Formula & Space group & Case & experiment & Functional & Remark & Result \\
\hline
AuIn & P4/mmm & - & AuIn (phase not stated): band gap = 0 eV (a metal, no gap) & WC & - & calculated energy band gap 0.0 eV \\
CsNaF$_2$ & R$\bar{3}$m & - & - & PBE & - & calculated energy band gap 5.5 eV \\
Pt$_3$PdGeSi$_3$ & Pm & Al-on-Si substitution (next to 2 Pd, 4 Pt and 2 Si), 16.7% Al doping & - & PBE & - & a-axis lattice constant 5.665 angstrom; cell parameter along the b axis 3.628 angstrom; c-axis length 6.116 angstrom; average bond length at the dopant site (8 nearest neighbors) 2.651 angstrom; atomic volume change ΔΩ/Ω$_0$ 0.234 % \\
fluorite-type CoSi$_2$ & - & - & - & r2SCAN & - & N(E) within ~0.4 eV of E$_F$ 0.339 states/eV per atom \\
hP12-WB$_2$ & P6$_3$/mmc & C-on-B substitution (site 2 of 3), 1 of 32 replaced & - & r2SCAN & doubtful: it includes the strain energy of another functional's geometry & energy of substitution 3.1 eV \\
KMnFeAs$_2$ & Cmme & (110) surface, 9.7 Å thick film & - & LDA & doubtful: it includes the strain energy of another functional's geometry & surface energy 1.3 J/m² \\
Nb4P4Se3S & C2 & - & - & SevenNet-0 (machine-learned potential) & - & mean atomic volume 18 Å^3/atom \\
Pb$_2$NbTiO$_6$ & P4/mmm & Ta-on-Ti substitution, 1 of 4 replaced & - & LDA & - & N(E) within ~0.4 eV of E$_F$ 0.282 states/eV per atom \\
CoNiSi4 & R-3m & (11-20) surface, 3.8 Å film & - & LDA & - & E$_{vac}$ − E$_F$ 4.9 eV \\
Co$_2$Cr$_3$FeO$_8$ & R$\bar{3}$m & - & - & SevenNet-0 (machine-learned potential) & not the ground state & G$_H$ 44.50 GPa; Young's modulus E in the Hill approximation 122.2 GPa; Γ-point frequency of the computational cell's topmost phonon branch 661.0 cm⁻¹; enthalpy of mixing ΔH$_{mix}$ from the Fd$\bar{3}$m end members CoFe$_2$O$_4$ and CoCr$_2$O$_4$ 4.421 meV atom⁻¹; isotropic Poisson ratio (VRH) 0.373; v$_L$ (polycrystal) 6.665 km s⁻¹ \\
SrCaBa2Zr4O12 & I4/mmm & - & - & MACE-MPA-0 (machine-learned potential) & - & Γ-point frequency of the computational cell's topmost phonon branch 790.3 cm⁻¹ \\
GeSiAs$_2$O & Cc & (010) surface, 12.7 Å thick film & - & PBEsol & - & CBM depth below vacuum 4.4 eV \\
In$_2$Ga$_2$SbP$_3$ & Cmm2 & - & - & WC & - & enthalpy of mixing ΔH$_{mix}$ from the P$\bar{4}$3m end members In$_4$SbP$_3$ and Ga$_4$SbP$_3$ 17.24 meV atom⁻¹ \\
TaWN$_2$ & Pmm2 & C-on-N substitution (next to 2 Ta and 4 W), 16.7% C doping & - & r2SCAN+rVV10 & - & N(E) within ~0.4 eV of E$_F$ 0.300 states/eV per atom \\
fcc Ti & - & (110) surface, 8.6 Å thick film & bulk Ti (P63/mmc): band gap = 0 eV (a metal, no gap) & r2SCAN & - & calculated energy band gap 0.0 eV \\
Al$_2$TaNbO$_8$ & Cm & - & - & r2SCAN & - & conduction-band effective mass 2.79 m₀ \\